Nd₃NTe₃ [Pnma, #62] / HSE / volume 30.1 Å³/atom
Sc₅Mo₂C₇ [Cmmm, #65] / r²SCAN / volume 12.6 Å³/atom
ordered Ge₀.₅Si₀.₅O₂ [P3₁21, #152] / r²SCAN / volume 13.1 Å³/atom
Mn₂Ru₄GaGe [R3̄m, #166] / r²SCAN / volume 13.3 Å³/atom
CaNdAlO₄ [Cmcm, #63] / r2SCAN+rVV10 / volume 11.6 Å³/atom
Ag₂CdGeTe₃S [Cm, #8] / HSE / volume 29.8 Å³/atom
triclinic CuWO₄ [P1̄, #2] / r²SCAN / volume 11.1 Å³/atom; vs experiment: volume 11.10 Å³/atom (diffraction)
Gd2RhAl6Si4 [R-3m] / r²SCAN / volume 19.4 Å³/atom
LiCuGa2Te4 [I-4] / HSE / volume 28.6 Å³/atom
HgCd2Se3 [Fdd2] / r2SCANh / volume 28.9 Å³/atom
pyrochlore Sm₂Ti₂O₇ / GGA-PBEsol / volume 12.0 Å³/atom
KSi₃As₃ [Pbam, #55] / r²SCAN / volume 25.6 Å³/atom
Ti₂GeN [P6₃/mmc, #194] / r²SCAN / volume 12.7 Å³/atom
MgSnSb₂ [I4₁/amd, #141] / r2SCAN+rVV10 / volume 27.1 Å³/atom
KVO₂(SeO₄)·H₂O [P2₁/c, #14] / HSE / volume 12.8 Å³/atom
V₂O₃(SO₄)₂ [C2/c, #15] / r2SCAN+rVV10 / volume 11.9 Å³/atom; vs experiment: V2O3(SO4)2 (P21/c): volume 13.47 Å³/atom (diffraction)
FeVMoO₇ [P1̄, #2] / r2SCAN+U / volume 14.4 Å³/atom; vs experiment: volume 14.30 Å³/atom (153 K, diffraction)
Cu2ZnSnTe3Se [P1] / HSE / volume 27.6 Å³/atom
Cu2MgSiTe4 [I-42m] / r2SCAN+rVV10 / volume 27.4 Å³/atom
La2NiP [Cmcm] / r²SCAN / volume 26.5 Å³/atom
ordered CaTe₀.₅S₀.₅ [R3m, #160] / r2SCAN+rVV10 / volume 36.5 Å³/atom
Dy4Se3 [R-3m] / r2SCAN+rVV10 / volume 25.2 Å³/atom
Cu₂In₂Se₃S [C2, #5] / r²SCAN / volume 23.7 Å³/atom
monoclinic GeAs [C2/m] / r2SCAN+rVV10 / volume 23.6 Å³/atom
NiAsO₃ [R3, #146] / r2SCAN+U / volume 10.3 Å³/atom
Mg3Ni2Ge [Fd-3m] / r²SCAN / volume 15.3 Å³/atom
Sr2GdIrO6 [C2/m] / r²SCAN / volume 14.0 Å³/atom
Cu₂MgIn₂S₅ [C222₁, #20] / vdW-DF-cx / volume 21.4 Å³/atom
BaZnO₂ [P3₁21, #152] / r2SCAN+rVV10 / volume 16.6 Å³/atom; vs experiment: volume 17.00 Å³/atom (diffraction)
CdMnSnO₄ [P4₁22, #91] / r2SCAN+U / volume 13.3 Å³/atom
La₃SnS₆ [Cmc2₁, #36] / r2SCAN+rVV10 / volume 26.5 Å³/atom
ThNiAl [P6̄2m, #189] / r²SCAN / volume 19.3 Å³/atom